DFT results

When GeHfIn2O7 (Cm) is calculated with PBE, the E_f is -2.0 eV/atom.
We ran PBE on stannite Cu2HgSe4Sn (I-42m) and found that its mean atomic volume is 26 Å3/atom. Experimentally, it has a volume of 24.25 Å³/atom (diffraction).